First-principles data

[r2SCAN+rVV10] Lu5PtTe4 (I4/m): formation energy = -1.35 eV per atom
[r2SCAN meta-GGA] rock-salt LiBr: volume per atom = 20.6 A^3/atom [measured: volume 20.81 Å³/atom (diffraction)]
[r2SCAN meta-GGA] Na11Te4F3 (I4mm): volume per atom = 22.5 A^3/atom
[r2SCAN meta-GGA] Hg2InNbF6 (R3): magnetic moment = 0.00 μ_B/atom